When Mn1 O3 Pb2 (space group P-3m1) is calculated with r2SCAN, the cell volume per atom is 15 Å³ per atom.
When Ir3 Sc2 Ti2 (space group R-3m) is calculated with PBEsol, the electronic density of states near the Fermi level (within about 0.2 eV) is 0.472 states/eV per atom.
We ran MS1 on TaNbWMo (space group F-43m) (+0.75% uniaxial strain along [001]) and found that its cell volume per atom is 17 Å³ per atom.
When C3 Ta1 V1 W2 (space group R3m) is calculated with PET-OMat-S (machine-learned potential), the Voigt–Reuss–Hill shear modulus is 82.70 GPa, the Young's modulus E in the Hill approximation is 226.3 GPa, the elastic modulus C<sub>11</sub> is 485.9 GPa, the elastic modulus C<sub>12</sub> is 170.6 GPa, the elastic modulus C<sub>13</sub> is 206.8 GPa and the elastic modulus C<sub>33</sub> is 432.6 GPa.
When PdCu2Si (space group P4/mmm) is calculated with PBEsol, the electronic density of states near the Fermi level (within about 0.2 eV) is 0.401 states/eV per atom and the energy relative to the I4/mmm phase is 17.19 meV atom⁻¹.
When Co1 Ge1 Pt1 Si1 (space group P4mm) is calculated with MACE-MPA-0 (machine-learned potential), the cell volume per atom is 14 Å³ per atom.
When Nb6Ga2C (space group I4/mmm) is calculated with LDA, the theoretical energy gap is 0.0 eV.
When Pb4 S5 Sn1 (space group R-3m) is calculated with r2SCAN, the cell volume per atom is 26 Å³ per atom.
We ran HSE06 on Cs2 Hf1 Pb1 Se4 (space group P2/m) and found that its heat of formation is -1.2 eV/atom.
We ran r2SCAN on La2HfRh4Ge3 (space group P-4m2) (+2% biaxial strain in the (100) plane) and found that its c is 11.08 Å, its D<sub>calc</sub> is 9.235 g/cc, its average nearest-neighbor distance is 2.676 Å, its min. Hf–1NN distance is 2.620 Å, its maximum first-shell bond length around hafnium is 2.666 Å and its strain component in the direction normal to (100) is -2.186 %.
When anticotunnite lithia ((100)-plane biaxial strain: -3%) is calculated with GLLB-SC (remark: doubtful), the directional harmonic mean hole mass ⟨1/m<sub>h</sub>*⟩⁻¹ is 1.657 m₀.
When NaMg4PAs2 (space group P4/mmm) is calculated with OFR2 (remark: doubtful), the directional harmonic mean hole mass ⟨1/m<sub>h</sub>*⟩⁻¹ is 0.498 m₀.
When PtIr2Si2 (space group P-3m1) is calculated with LDA, the electronic density of states near the Fermi level (within about 0.2 eV) is 0.492 states/eV per atom.
We ran vdW-DF3-opt1 on In1 Pd3 (space group Pm-3m) (ε = +1.6% along [111], all other strain components zero) and found that its electronic density of states near the Fermi level (within about 0.2 eV) is 0.838 states/eV per atom, its average v<sub>F</sub> is 3.450 10⁵ m/s, its elastic strain energy is 3.066 meV atom⁻¹ and its applied uniaxial stress (σ > 0 for tension) is 3.914 GPa.
We ran mBEEF on UNi2Ge2 (space group I4/mmm) and found that its magnetization M is 0.0 Bohr magnetons per atom.
We ran PET-OMat-S (machine-learned potential) on Co1 Fe1 Ir2 (space group Pmmn) and found that its K<sub>0</sub> is 167 GPa.
When C1 N1 Nb1 V1 (space group C2/m) is calculated with PET-MAD-S 1.6 (machine-learned potential), the Voigt–Reuss–Hill shear modulus is 130.1 GPa, the Young's modulus E in the Hill approximation is 333.9 GPa, the Poisson's ratio from the Hill-averaged bulk and shear moduli is 0.284, the aggregate compressional wave velocity V<sub>P</sub> is 7.853 km/s, the transverse wave speed c<sub>T</sub> in a polycrystalline solid is 4.315 km/s and the Debye temperature derived from elastic moduli is 662.6 K.
We ran PBEsol on Cu1 La2 O1 P2 (space group C2/m) ((001)-plane biaxial strain: -0.5%) and found that its electronic density of states near the Fermi level (within about 0.4 eV) is 0.132 states/eV per atom, its elastic strain energy is 0.721 meV atom⁻¹ and its average in-plane stress (tensile positive) is -1.067 GPa.
When CuMnO2 (space group P-1) is calculated with HSE06, the cell volume per atom is 12 Å³ per atom. In the lab, CuMnO2 (C2/m) shows a volume of 11.38 Å³/atom (diffraction).
We ran r2SCAN on Co5 In2 Ni1 (space group R3m) ((10-10)-plane biaxial strain: +2%) and found that its cell volume per atom is 14 Å³ per atom.
When Fe1 Ga2 Hf2 (space group P4/mbm) is calculated with r2SCAN, the heat of formation is -0.4 eV/atom.
We ran MACE-MPA-0 (machine-learned potential) on Co1 Fe1 Ir8 (space group Cmmm) and found that its heat of formation is 0.0 eV/atom.
When Mg1 O1 S1 (space group Imm2) is calculated with AFQMC, the cohesive energy is 3.851 eV/atom.
When YZrPt2 (space group P4/mmm) is calculated with PBEsol, the heat of formation is -1.0 eV/atom.